Calculations on RhY3Zn2 (space group P4/mmm) with BLYP yield an electronic DOS in a window of about ±0.2 eV centered on the Fermi energy of 0.731 states/eV per atom.
With r2SCAN, we obtain for AgGaSrZn2 (space group Imm2) a ρ of 6.260 g/cm^3, a mean nearest-neighbour distance of 2.722 Å, a length of lattice vector a of 4.528 Å, a lattice parameter b of 4.581 Å, a unit-cell edge length c of 10.13 Å and an Ag-site bond length averaged over the 4 nearest neighbours of 2.608 Å.
Calculations on Ru4PdSi5 (space group P4/mmm) with HSE06 yield an electronic DOS in a window of about ±0.2 eV centered on the Fermi energy of 0.136 states/eV per atom.
With PBEsol, we obtain for KRhF6 (space group R-3) (at 5 GPa) an electronic DOS in a window of about ±0.2 eV centered on the Fermi energy of 0.733 states/eV per atom, a spin polarization near E_F of -99.86 % and a highest spin moment of any atom of 1.004 μB.
Calculations on fluorite-type NiSi2 with PET-OMat-S (machine-learned potential) yield a volume per atom of 13.3 Å³/atom. As measured, it has a volume of 13.17 Å³/atom (diffraction).
With PET-OMat-S (machine-learned potential), we obtain for SrCu2Ga3 (space group P6/mmm) a G_VRH of 35.17 GPa, an aggregate Young's modulus Y (VRH) of 89.29 GPa, an elastic tensor component C11 of 95.94 GPa, an elastic tensor component C12 of 34.14 GPa, an elastic tensor component C13 of 50.93 GPa and an elastic tensor component C33 of 130.9 GPa.
Calculations on Cs2PuBr3Cl3 (space group P1) with r2SCAN yield a net magnetic moment μ of 0.44 μB per atom.
With PBEsol, we obtain for BaCu2Ge2La (space group P4mm) a volume per atom of 22.6 Å³/atom.
Calculations on Ta3NbRe2 (space group P4/mmm) with r2SCAN yield a calculated electronic band gap of 0.00 eV.
With r2SCAN, we obtain for C4VW3 (space group Amm2) a λ_ep of 0.455 and a conduction-electron mean free path at 300 K of 5.623 nm.
Calculations on SSe5Zr3 (space group P3m1) with HSE06+D3(BJ) yield a calculated minimum direct band gap of 1.508 eV.
Calculations on CuLiO4Sr2 (space group P4/mmm) with HSE06 yield a length of lattice vector a of 5.531 Å, a unit-cell edge length c of 3.419 Å, a ρ of 4.918 g/cm^3, a mean nearest-neighbour distance of 2.063 Å and an average distance d_avg from Sr to the 8 nearest atoms of 2.599 Å.
Calculations on PbRaSe2 (space group R-3m) with rSCAN yield a volume per atom of 34.6 Å³/atom.
Calculations on Nb6PdTa (space group I4/mmm) with PET-MAD-S 1.6 (machine-learned potential) (remark: without LO-TO splitting) yield a highest optical phonon frequency at Γ of 208 cm⁻¹.
With PET-OMat-S (machine-learned potential), we obtain for AgCu2PS4 (space group Pmn21) (-1.6% biaxial strain in the (001) plane) a volume per atom of 18.4 Å³/atom.
With r2SCAN, we obtain for AuCu2Zn (space group I-4m2) a ρ_ab (phonon-limited, 300 K) of 4.464 μΩ cm, a phonon-limited electrical resistivity ρ_c at 300 K of 3.772 μΩ cm, a λ_ep of 0.267 and a conduction-electron mean free path at 300 K of 19.19 nm.